Q: What does DFT-r2SCAN give for AgSc(SeO4)2 in C2/m?
A: The theoretical lowest direct bandgap is 2.74 eV.

Task: estimate the DFT-r2SCAN result for Li6PS5I in Cc.
Answer: theoretical lowest direct bandgap 2.72 eV and theoretical band gap in the presence of spin-orbit coupling 2.63 eV
In the lab, Li6PS5I (F-43m) shows a band gap of 3.91 eV (powder, UV-vis diffuse reflectance).

Q: What does DFT-r2SCAN give for MgAlCrS4 in Imma?
A: The theoretical lowest direct bandgap is 2.22 eV.

Task: estimate the r2SCAN+rVV10 result for BaAu2SnS4 in C222_1.
Answer: theoretical lowest direct bandgap 1.33 eV and theoretical band gap in the presence of spin-orbit coupling 0.89 eV

Q: What does DFT-r2SCAN give for YbClF in P4/nmm?
A: The theoretical lowest direct bandgap is 0.98 eV and the theoretical band gap in the presence of spin-orbit coupling is 0.50 eV.

Q: What does DFT-r2SCAN give for Na4MgSi2Se6 in C2?
A: The theoretical lowest direct bandgap is 3.35 eV.
In experiments on it, the band gap is 2.85 eV (monoclinic).

Q: What does DFT-r2SCAN give for La3Bi5O12 in I-43m?
A: The theoretical lowest direct bandgap is 3.29 eV and the theoretical band gap in the presence of spin-orbit coupling is 3.18 eV.

Task: estimate the r2SCAN+rVV10 result for KEuPS4 in Pnma.
Answer: theoretical lowest direct bandgap 0.48 eV

Q: What does r2SCAN+U give for MgV4O10 in Amm2?
A: The theoretical lowest direct bandgap is 0.54 eV.

Task: estimate the r2SCAN+rVV10 result for La3GeS6 in Cmc2_1.
Answer: theoretical lowest direct bandgap 0.42 eV

Task: estimate the r2SCAN+rVV10 result for PtSeS in P3m1.
Answer: theoretical lowest direct bandgap 0.70 eV and theoretical band gap in the presence of spin-orbit coupling 0.25 eV

Task: estimate the r2SCAN+U result for spinel CdFe2O4.
Answer: theoretical lowest direct bandgap 2.45 eV
Measurements on CdFe2O4 (alloy, Fd-3m) find a smallest direct gap of 2.1 eV (film, 130 nm, optical absorption).

Q: What does r2SCAN+rVV10 give for Mg4Se3S in Pmn2_1?
A: The theoretical lowest direct bandgap is 3.49 eV.

Task: estimate the DFT-r2SCAN result for Mg3PN in P4/mbm.
Answer: theoretical lowest direct bandgap 1.97 eV

Task: estimate the r2SCAN+rVV10 result for Cs4Sb2O5 in Cm.
Answer: theoretical lowest direct bandgap 3.07 eV and theoretical band gap in the presence of spin-orbit coupling 3.07 eV

Task: estimate the DFT-r2SCAN result for BaSn3O4 in P-62c.
Answer: theoretical lowest direct bandgap 2.18 eV and theoretical band gap in the presence of spin-orbit coupling 2.17 eV